{"formula": "NbCu2LiS4", "sg": "P3_1, no. 144", "xc": "DFT-r2SCAN", "magnetic moment per atom [μB per atom]": 0.00}
{"formula": "Nb2MgO4", "sg": "Pnnm, no. 58", "case": "neutral vacant niobium site (Va_Nb), Nb-rich growth conditions", "xc": "DFT-r2SCAN", "energy of formation [eV]": 3.68}
{"formula": "CrZr31O15N33", "sg": "P1", "xc": "DFT-r2SCAN", "calculated band gap E_g [eV]": 0.87}
{"formula": "Zr3ScN4", "sg": "Pm-3m, no. 221", "xc": "DFT-PBEsol", "V/N [Å³ per atom]": 11.6}
{"formula": "Ga6Rh6La4Na(110) surface", "sg": "Im-3m, no. 229", "xc": "DFT-r2SCAN", "γ_surf [J/m2]": 1.19}
{"formula": "barium chromate(VI)", "sg": "I4_1/a, no. 88", "xc": "DFT-r2SCAN", "V/N [Å³ per atom]": 15.7, "experiment": "BaCrO4 (Pnma): volume = 15.38 Å³/atom (diffraction)"}
{"formula": "BaMgSbCl", "sg": "R-3m", "xc": "DFT-HSE06", "remark": "or more", "HSE06 hole effective mass along the heaviest direction [m0]": 50}
{"formula": "Ga2AlSe2S2", "sg": "P-3m1", "xc": "G0W0@r2SCAN", "calculated E_g^QP (G₀W₀) [eV]": 2.86}
{"formula": "Nb3HfSe2", "sg": "C2/m, no. 12", "xc": "r2SCAN+rVV10", "bulk elastic modulus [GPa]": 93}
{"formula": "CoGe3", "sg": "Cmce", "xc": "DFT-r2SCAN", "V/N [Å³ per atom]": 15.5}
{"formula": "lutetium molybdate", "sg": "P-42_1m, no. 113", "xc": "DFT-HSE06", "calculated band gap E_g [eV]": 4.98}
{"formula": "Pd3CaS4", "sg": "Pm-3n, no. 223", "xc": "DFT-r2SCAN", "ρ_calc [g cm⁻³]": 5.48, "decomposition energy (negative if stable) [meV atom⁻¹]": 31, "cohesive energy per atom [eV atom⁻¹]": 4.21, "D(E_F) [per eV per atom]": 0.04}
{"formula": "Ti2Al3Lu3O12", "sg": "Ia-3d, no. 230", "xc": "DFT-HSE06", "calculated E_g^dir [eV]": 2.92, "calculated band-gap energy (incl. SOC) [eV]": 2.92}
{"formula": "CaTeF6(100) surface", "sg": "Fm-3m, no. 225", "xc": "DFT-r2SCAN", "γ_surf [J/m2]": 0.23}
{"formula": "LiHgGaF6", "sg": "P-31c", "xc": "r2SCAN+rVV10", "ρ_calc [g cm⁻³]": 5.98, "decomposition energy (negative if stable) [meV atom⁻¹]": 3, "cohesive energy per atom [eV atom⁻¹]": 3.78}
{"formula": "bismuth diselenide", "sg": "C2/m, no. 12", "xc": "vdW-DF3-opt2", "magnetic moment per atom [μB per atom]": 0.00}
{"formula": "SnSr2SiN4", "sg": "I-4, no. 82", "xc": "DFT-r2SCAN", "magnetic moment per atom [μB per atom]": 0.00}
{"formula": "Zr5InB8Sb", "sg": "P3m1", "xc": "r2SCAN+rVV10", "ρ_calc [g cm⁻³]": 6.70, "cohesive energy per atom [eV atom⁻¹]": 6.63, "D(E_F) [per eV per atom]": 0.155}
{"formula": "Nb5B6", "sg": "Cmmm, no. 65", "xc": "DFT-r2SCAN", "ΔE_f [eV atom⁻¹]": -0.85}
{"formula": "TiV9O10", "sg": "C2/c", "xc": "r2SCAN+U", "largest site-resolved magnetic moment [μB]": 2.20, "saturation magnetic polarisation J_s [T]": 0.06}
{"formula": "BeSrSi2S6", "sg": "I4/mcm, no. 140", "xc": "r2SCAN+rVV10", "calculated band gap E_g [eV]": 3.41}
{"formula": "Na12Nb4O17(100) surface", "sg": "P1, no. 1", "xc": "DFT-r2SCAN", "remark": "may be polar", "γ_surf [J/m2]": 0.65}
{"formula": "Pt6Mn5Sb5(101) surface", "sg": "I-4, no. 82", "xc": "DFT-r2SCAN", "γ_surf [J/m2]": 1.05}
{"formula": "Al16LiTe8S16(112) surface", "sg": "Cm, no. 8", "xc": "DFT-r2SCAN", "γ_surf [J/m2]": 0.50}